Computed values

Crystal  Symmetry  Theory  Compression modulus [GPa]  measured
monoclinic AsFeO$_{4}$  -  DFT (r2SCAN)  82  -
GeTeSe  I212121  r²SCAN+rVV10  21  -
Sc5Hf2Cd2B12  P-3m1  DFT (r2SCAN)  155  -
RuTc$_{2}$TiV$_{2}$  Cmmm  DFT (r2SCAN)  254  -
wolframite NiO$_{4}$W  -  r²SCAN+U+rVV10  181  bulk modulus 137 GPa (monoclinic wolframite, powder, high-pressure synchrotron XRD)
Be$_{4}$CdTe$_{5}$  Cmc2$_{1}$  r²SCAN+rVV10  56  -
Co$_{2}$Cr$_{3}$O$_{12}$  Pbcn  DFT (r2SCAN)  86  -
Ni11O10  P-3m1  DFT (r2SCAN)  206  -
NaO$_{28}$STi$_{7}$V$_{7}$  P1  r²SCAN+U  113  -
Al$_{3}$N$_{4}$Sc  Cmmm  DFT (r2SCAN)  254  -
CuS$_{4}$Zn$_{3}$  I-42m  DFT (r2SCAN)  80  -
AlIr$_{2}$O$_{6}$  C2/m  DFT (r2SCAN)  266  -
Ti2In2N  R-3m  DFT (r2SCAN)  112  -
BaLa$_{3}$SbTe$_{3}$  P4/mmm  DFT (r2SCAN)  48  -
BOSc$_{2}$  Cmcm  DFT (r2SCAN)  156  -
triclinic KTl3MnV2TeO12  P1, no. 1  r²SCAN+rVV10  51  -